1. RbLaS2 (R-3m): r2SCAN+rVV10 heat of formation -2.2 eV/atom
2. Sc2CaTe4 (Pnma, orthorhombic): r2SCAN meta-GGA heat of formation -1.6 eV/atom
3. spinel zinc gallate (Fd-3m, cubic): r2SCAN meta-GGA heat of formation -2.0 eV/atom
4. Ti2AlN (P63/mmc): r2SCAN meta-GGA heat of formation -1.3 eV/atom
5. Fe4MnTi (P3m1, trigonal): r2SCAN meta-GGA heat of formation 0.0 eV/atom
6. indium monoxide (I4/mmm, tetragonal): r2SCAN meta-GGA heat of formation -1.5 eV/atom
7. ThGdKTe6 (Imm2, orthorhombic): r2SCAN meta-GGA heat of formation -1.2 eV/atom
8. Ni6GeSi (P4/mmm): r2SCAN meta-GGA heat of formation -0.3 eV/atom
9. Ti8C5 (R-3m, rhombohedral): r2SCAN meta-GGA heat of formation -0.8 eV/atom
10. AlNi2Er2 (Immm, orthorhombic): r2SCAN meta-GGA heat of formation -0.6 eV/atom
11. monoclinic gallium oxide: r2SCAN meta-GGA heat of formation -2.1 eV/atom; vs observed: formation enthalpy -1080 kJ/mol (298 K)
12. ZnMg2O3 (P-3m1, trigonal): r2SCAN meta-GGA heat of formation -2.5 eV/atom
13. Ni4TiP2 (P4_2/mnm, tetragonal): r2SCAN meta-GGA heat of formation -0.7 eV/atom
14. Fe6ZrGe6 (P6/mmm, hexagonal): r2SCAN meta-GGA heat of formation -0.2 eV/atom
15. wurtsalt ZrZnN2: r2SCAN meta-GGA heat of formation -1.1 eV/atom
16. CeSb (Fm-3m): r2SCAN meta-GGA heat of formation -1.4 eV/atom; vs observed: formation enthalpy -252 kJ/mol, or -1.306 eV/atom (calorimetry)